DFT results

Formula & Space group & Functional & Incompressibility [GPa] & observed \\
\hline
FeB-type TiSi & #62 & PBEsol & 156 & - \\
Ta3SnC & #63 & r²SCAN & 191 & - \\
Gd2OSeF2 & #176 & r²SCAN & 93 & - \\
Pd5BiSe & #123 & r²SCAN & 133 & - \\
Sr4ZnSi3 & #25 & r²SCAN & 39 & - \\
rhombohedral perovskite LaCrO3 & - & r²SCAN & 193 & LaCrO3 (Pnma): bulk modulus = 188 GPa (high-pressure neutron powder diffraction at room temperature) \\
NaCa8SmTi10Si10O50 & #1 & r2SCAN+U & 133 & - \\
AgIn8As7S32 & #1 & r2SCAN+rVV10 & 21 & - \\
LaOs4Sb12 & #204 & r2SCAN+rVV10 & 115 & - \\
Sr8Y3BiCu8Nb4O32 & #1 & r2SCAN+U & 124 & - \\
Ag8NiSn3Te4S8 & #8 & r2SCAN+rVV10 & 55 & - \\
SrCa4O5 & C2/m & r²SCAN & 110 & - \\
Zr5As2Te4 & #12 & r2SCAN+rVV10 & 78 & - \\
ScGa7N8 & Cm & r²SCAN & 187 & - \\
Ag8Mg3Ga4TaF28 & #1 & r²SCAN & 51 & - \\
Sb4As3 & R-3m & r2SCAN+rVV10 & 42 & - \\